When trigonal ordered InP0.5Sb0.5 (P3m1) is calculated with SevenNet-l3i5 (machine-learned potential), the elastic constant C44 is 16.43 GPa, the Poisson's ratio (Hill average) is 0.312, the Vickers hardness (empirical estimate) is 2.797 GPa, the longitudinal speed of sound in a polycrystal is 3.674 km/s, the transverse speed of sound in a polycrystal is 1.921 km/s and the elastic Debye temperature is 202.3 K.
When cubic PaIr3 (Pm-3m) (ε_biax = -1.2% in the (001) plane) is calculated with r2SCAN, the density of states within about 0.2 eV of the Fermi level is 0.437 states/eV per atom, the mean Fermi velocity is 6.685 10⁵ m/s, the energy relative to the unstrained cell is 7.308 meV/atom and the mean in-plane stress, positive in tension is -5.938 GPa.
We ran LDA on monoclinic Cd3Hg3S5Se (Cm) and found that its calculated band gap is 0.00 eV.
We ran SCAN on HfTi3O8 (P2/m) and found that its calculated band gap is 2.40 eV.
When orthorhombic CuBiSeCl2 (Cmcm) (ε_biax = +0.8% in the (001) plane) is calculated with rev-vdW-DF2, the energy relative to the unstrained cell is 0.150 meV/atom.
We ran PET-MAD-S 1.6 (machine-learned potential) on wurtzite ZnSe (ε_biax = +2% in the (0001) plane) and found that its energy relative to the unstrained cell is 6.782 meV/atom and its mean in-plane stress, positive in tension is 2.338 GPa.
When hexagonal CuAl3 (P6_3/mmc) is calculated with PBE, the density of states within about 0.2 eV of the Fermi level is 0.424 states/eV per atom.
We ran PBEsol on tetragonal Hf2VCN2 (I4mm) (remark: not the ground state) and found that its net moment is 0.08 μB per atom.
When tetragonal BaSnO2Se (P4/mmm) is calculated with MACE-MPA-0 (machine-learned potential), the elastic constant C44 is 25.76 GPa, the Poisson's ratio (Hill average) is 0.260, the longitudinal speed of sound in a polycrystal is 4.707 km/s, the transverse speed of sound in a polycrystal is 2.680 km/s and the elastic Debye temperature is 323.7 K.
We ran PBE on rhombohedral SrMgSeTe (R3m) (in the unit cell of BaMgSeTe) and found that its lowest optical phonon at the zone centre (negative if imaginary) is 54.86 cm⁻¹.
We ran r2SCAN on O3-type NaCrS2 and found that its volume is 17.9 Å³ per atom. As measured, it has a volume of 17.77 Å³/atom (300 K, diffraction).
When Re2AuGa (P4/mmm) is calculated with PET-OMat-S (machine-learned potential), the shear modulus (Hill average) is 83.60 GPa, the Young's modulus (Hill average) is 223.4 GPa, the elastic constant C11 is 273.3 GPa, the elastic constant C12 is 217.2 GPa, the elastic constant C13 is 198.1 GPa and the elastic constant C33 is 270.7 GPa.